Computed values

formula & symmetry & case & theory & remark & result & experiment \\
\hline
tetragonal Na₂RaSnSe₄ & I-42m & - & DD-r2SCANH & - & calculated band gap 3.35 eV & - \\
Hf2Zr2C3O & R-3m & neutral Hf vacancy, 32-atom cell, from the pure elements & SevenNet-l3i5 (machine-learned potential) & - & defect formation energy 6.83 eV & - \\
hexagonal Ru₂B₃ & P6₃/mmc & substitutional gallium impurity at the ruthenium site, 25% Ga substitution & PBEsol+DMFT & - & largest lasting moment of a d shell in the paramagnet 0.179 μB; largest instantaneous moment of a d shell 1.546 μB & - \\
tetragonal Cd₄SnS₅ & I4/mmm & (001) slab, t_film = 13.6 Å & DFT-PBEsol & doubtful & work function 4.21 eV & - \\
HgNO3I & Pnma & - & r2SCAN+D3(BJ) & - & calculated smallest direct gap 2.809 eV & - \\
orthorhombic AgCuBiO₄ & Imma & neutral bismuth antisite on the copper site, cell size N_atoms = 28 & GAM & doubtful: the run may have ended in a false, metastable or unconverged electronic or spin state & density of states within about 0.4 eV of the Fermi level 0.375 states/eV per atom; net spin moment of the cell 0.001 μB; largest spin moment on one atom 0.000 μB & - \\
monoclinic ZrNbNO₃ & P2₁ & neutral nitrogen vacancy, cell size N_atoms = 24 & DFT-r2SCAN & - & net spin moment of the cell 1 μB; largest spin moment on one atom 0.385 μB & - \\
SrCaSn6 & R-3m & (0001) surface, 10.9 Å film & N12 & - & calculated band gap 0.00 eV & - \\
orthorhombic MgLa₂O₄ & Cmce & (110) slab, t_film = 10.0 Å & DFT (LDA) & - & electron affinity 1.91 eV & - \\
tetragonal Fe₉Co₂Pt & P4/mmm & neutral platinum antisite on the iron site (next to 4 Co and 10 Fe), cell size N_atoms = 24 & DFT-PBEsol & - & density of states within about 0.4 eV of the Fermi level 0.831 states/eV per atom; spin polarisation near the Fermi level -30.08 %; net spin moment of the cell 52.74 μB; largest spin moment on one atom 2.740 μB & - \\
Al8C3N4 & R-3m & - & r2SCAN+rVV10 & - & density of states within about 0.4 eV of the Fermi level 0.080 states/eV per atom & - \\
La5CuBi3 & P63/mcm & Pd substituting for Cu, 1 in 4 & r2SCAN+rVV10 & - & substitution energy -1.43 eV & - \\
monoclinic PdSnSe₄ & P2/m & - & HSE06+D3(BJ) & - & density of states within about 0.2 eV of the Fermi level 0.065 states/eV per atom & - \\
cubic Cs₂KMoF₆ & Fm-3m & substitutional radium impurity at the cesium site, 1 out of 6 & r2SCAN+D3(BJ)-ATM & - & calculated widest gap near the Fermi level 1.728 eV; calculated gap between filled and empty levels 0.000 eV & - \\
orthorhombic Mg₃PdAu & Cmcm & (001) slab, t_film = 9.4 Å & DFT-HSE06 & - & work function 4.09 eV & - \\
LaYAu4 & P4/mmm & (110) surface, 10.6 Å film & DFT-r2SCAN & - & work function 3.30 eV & - \\
hexagonal La₆AlSb₂ & P-62m & (10-10) slab, t_film = 14.7 Å & DFT-HSE06 & - & density of states within about 0.2 eV of the Fermi level 1.099 states/eV per atom & - \\
trigonal TaFe₂Pb₃O₉ & P-3m1 & neutral oxygen vacancy (next to 2 Fe), cell size N_atoms = 30 & PBEsol+DMFT & - & largest lasting moment of a d shell in the paramagnet 4.654 μB; largest instantaneous moment of a d shell 4.686 μB & - \\
rhombohedral Mg₄YCu₂ & R-3m & - & DFT-HSE06 & doubtful: it includes the strain energy of another functional's geometry & energy of formation -0.11 eV/atom & - \\
rhombohedral Ti₃Rh₄Au & R-3m & (10-10) slab, t_film = 5.0 Å & DFT-r2SCAN & - & density of states within about 0.2 eV of the Fermi level 0.582 states/eV per atom & - \\
orthorhombic InS (indium(II) sulfide) & Pnnm & substitutional gallium impurity at the indium site, 1 out of 16 & DD-r2SCANH & - & calculated widest gap near the Fermi level 2.509 eV; calculated gap between filled and empty levels 2.509 eV & undoped InS (orthorhombic, Pnnm): band gap = 2.07 eV (4.2 K) \\
tetragonal Ca₂LaCu & P4mm & (110) slab, t_film = 10.2 Å & HISS+SOC & - & calculated band gap 0.00 eV & - \\
monoclinic Ga₂Al₂AsSb₃ & Cm & (010) slab, t_film = 4.3 Å & DFT-HSE06 & - & electron affinity 3.52 eV & - \\
CdZnS2 & I-42d & - & DFT-HSE06 & - & energy of formation -0.84 eV/atom & - \\
Ruddlesden-Popper distrontium titanate & I4/mmm & - & RS-DDH & - & calculated widest gap near the Fermi level 4.086 eV; calculated gap between filled and empty levels 4.086 eV & band gap = 3.52 eV (powder, 295 K, diffuse reflectance) \\
tetragonal GaP (gallium monophosphide) & P4₂/mnm & (001) slab, t_film = 5.8 Å & HSE12 & - & ionization energy 5.87 eV & GaP (F-43m): ionisation energy = 6.01 eV \\
CaAg3Ga3 & P21/m & (010) surface, 10.9 Å film & mBEEF & doubtful: it includes the strain energy of another functional's geometry & surface energy 0.73 J/m2 & - \\
hexagonal Au₂Cu₃In & P-62m & (10-10) slab, t_film = 8.5 Å & DFT-PBEsol & - & work function 5.02 eV & - \\
monoclinic CrPS₄ (chromium phosphorus tetrasulfide) & C2/m & two-dimensional crystal, 1-layer-thick film & rev-vdW-DF2 & - & electron affinity 5.18 eV & - \\
ThCr2Si2-type NdCo₂P₂ & - & - & DFT-PBEsol & - & energy of formation -1.09 eV/atom & - \\
VB2 & - & (10-11) film, about 8 Å thick, with Ti for the outermost V & DFT-PBEsol & - & mean distance to the nearest neighbour 1.879 Å; height between the outermost atoms 6.461 Å; distance from a replaced site to the nearest atom of the rest of the film 2.230 Å & - \\
Y8SbAs3Te4 & R-3m & neutral Te vacancy (site 1 of 2), 32-atom cell & DFT-r2SCAN & - & density of states within about 0.4 eV of the Fermi level 0.394 states/eV per atom & - \\